Calculated properties

Compound & Space group & Case & Theory & VBM depth below vacuum [eV] & expt. \\
\hline
rock-salt CsF & Fm$\bar{3}$m, #225 & (100) surface & r2SCAN+rVV10 & 5.70 & - \\
Ca$_2$BiMnO$_6$ & P2$_1$/c, #14 & (112) surface & r²SCAN & 5.48 & - \\
AgHg2InSe4 & I-42m & (001) surface & r2SCAN+rVV10 & 5.52 & - \\
Mg2Si2AsP3 & C2 & (30-1) surface & r²SCAN & 5.45 & - \\
rutile TiO$_2$ & - & (110) surface & r2SCAN+U+rVV10 & 7.59 & ionisation energy = 8.2 eV ((110) face) \\
Lu$_4$Zr$_3$O$_{12}$ & P$\bar{1}$, #2 & (111) surface & r²SCAN & 6.34 & - \\
Sn$_3$Te$_2$S & P$\bar{3}$m1, #164 & (10$\bar{1}$2) surface & r2SCAN+rVV10 & 4.14 & - \\
CdInSbTe & Pmn2$_1$, #31 & (010) surface & r2SCAN+rVV10 & 4.91 & - \\